As measured, Na3Fe2S4 (Pnma) has a volume of 21.00 Å³/atom (diffraction). We ran r²SCAN on Na3Fe2S4 (C2/c) and found that its cell volume per atom is 20.6 Å³/atom.
When Na3NiF6 (P21/m) is calculated with r2SCAN+U, the energy of the lowest non-ferromagnetic order relative to the ferromagnetic state is -34 meV per magnetic atom.
We ran an independent-particle absorption spectrum (r2SCAN, shifted to HSE06's gap) on Ca2CdAsP (Cmc21) (gap: HSE06, wavelength: 589, thickness: 500) and found that its computed offset of the absorption edge above E_g is 0.20 eV, its variation of the optical absorption onset with polarisation is 0.18 eV, its optical absorption coefficient α at 589 nm is 1.91 per μm and its maximum theoretical power conversion efficiency (PCE) of a solar absorber layer 500 nm thick is 20.8 %.
We ran r²SCAN on Hf5Rh3 (P63/mcm) and found that its cell volume per atom is 18.7 Å³/atom.
We ran PBE on ScTa2W3Pt2 (P4/mmm) and found that its formation energy is -0.43 eV per atom.
We ran r²SCAN on Na2AuH6 (Fm-3m) and found that its formation energy is -0.03 eV per atom.
We ran PBE on CuB5S4 (I-4) and found that its crystal density is 3.46 g/cm^3, its energy above the convex hull of competing phases is 178 meV per atom and its atomization energy per atom is 4.81 eV per atom.
Experimentally, Ni2Fe(CN)6 (phase not stated) has a density of 1.892 g/cm³. We ran r²SCAN on Ni2Fe(CN)6 (P-31m) and found that its crystal density is 2.99 g/cm^3, its energy above the convex hull of competing phases is 291 meV per atom and its atomization energy per atom is 5.64 eV per atom.